PET-OMat-S (machine-learned potential) gives a (10-10) slab of Ni3Sn-type InTi3 (d_slab = 5.1 Å) a surface formation energy of 1.5 J/m².
HSE06 predicts that Ag3Au4La2 [No. 69] has a density of states N(E) averaged over approximately EF ± 0.2 eV of 0.437 states/eV per atom.
PET-MAD-S 1.6+D3(BJ) (machine-learned potential) gives substitutional In on the Si site (In_Si) in SiTe2 [No. 15] (1 of 12 replaced) a ΔE_sub of -0.2 eV.
r²SCAN+SOC predicts that a neutral Ru vacancy defect (Vac_Ru) (next to 3 Al, 4 Nb and 1 Ti) in AlRu4Nb2Ti [No. 166] (32 atoms/cell) has a density of states N(E) averaged over approximately EF ± 0.4 eV of 0.342 states/eV per atom.
PBEsol predicts that Zr substituting for La in MgLa2GeO6 [R-3] (1 in 6) (remark: doubtful: the cell isn't fully relaxed) has a calculated width of the largest electronic gap close to EF of 3.776 eV and a calculated HOMO-LUMO energy gap ΔEHL of 0.000 eV.
PET-MAD-S 1.6 (machine-learned potential) predicts that Pd3Ga [P63/mmc] has an enthalpy of formation of -0.5 eV per atom.
WC predicts that the (001) surface of CaSnF6 [Fm-3m] (12.7 Å film) has an electron affinity of 4.1 eV.
MACE-MPA-0 (machine-learned potential) predicts that substitutional Sn on the Si site (Sn_Si) (site 2 of 2) in Pt10GeSi4 [No. 2] (1 of 8 replaced) (remark: doubtful) has a ΔE_sub of 1.4 eV.
HSE06 predicts that a (110) slab of SrH4N2 [No. 141] (d_slab = 9.6 Å) has a calculated Eg of 3.6 eV.
r2SCAN gives a (010) slab of Sr3As2 [No. 71] (d_slab = 8.9 Å) a surface formation energy of 0.4 J/m².
HSE06 gives a (100) slab of Eu2CN2Cl2 [No. 12] (d_slab = 9.4 Å) a magnetic moment per atom of 2.0 μB/atom.
HSE06 predicts that a (001) slab of wolframite-type TaGaO4 (d_slab = 9.9 Å) has an electron affinity of 3.4 eV.
HSE06 predicts that a (11-20) slab of Ga2In2P3As [No. 156] (d_slab = 8.0 Å) has an ionization potential (IP) of 5.7 eV.
PET-OMat-S (machine-learned potential) predicts that the (11-20) surface of Ba3As [R-3m] (6.9 Å film) has a surface formation energy of 0.3 J/m².
rVV10 predicts that GaYCl4 [No. 12] has a compression modulus of 17 GPa.
r²SCAN+D3(BJ) predicts that Bi2Te3-type In2Te3 [R-3m] has a density of states N(E) averaged over approximately EF ± 0.4 eV of 0.290 states/eV per atom.
MACE-MPA-0 (machine-learned potential) predicts that the (101) surface of V5MoMn4 [P4/mmm] (11.3 Å film) has a surface formation energy of 3.0 J/m².
HSE06 predicts that Ga2AgNaTe4 [No. 121] has an enthalpy of formation of -0.5 eV per atom.
mBEEF predicts that Ti2HfC [No. 65] has a density of states N(E) averaged over approximately EF ± 0.2 eV of 0.744 states/eV per atom and a mean Fermi velocity ⟨vF⟩ of 3.031 10⁵ m/s.
rev-vdW-DF2 gives substitutional Bi on the Te site (Bi_Te) in Pt2Se3Te [No. 10] (1 of 4 replaced) a density of states N(E) averaged over approximately EF ± 0.4 eV of 0.283 states/eV per atom.
HSE06 predicts that SnPt2GeSe2 [No. 4] has a mean atomic volume of 19 Å3/atom.
In the lab, undoped GeO2 (rutile, P42/mnm) shows a band gap of 4.6 eV (single crystal, spectroscopic ellipsometry). HSE06@PBE predicts that a neutral O vacancy defect (Vac_O) in GeO2 [No. 122] (24 atoms/cell) has a calculated width of the largest electronic gap close to EF of 5.297 eV and a calculated HOMO-LUMO energy gap ΔEHL of 5.297 eV.
PBEsol gives a (100) slab of AlIn4As2Sb3 [No. 44] (d_slab = 8.9 Å) an electron affinity of 4.0 eV.
HSE03 predicts that a neutral Rh vacancy defect (Vac_Rh) (site 1 of 2) in PtRh2 [No. 62] (24 atoms/cell) has a density of states N(E) averaged over approximately EF ± 0.4 eV of 1.140 states/eV per atom.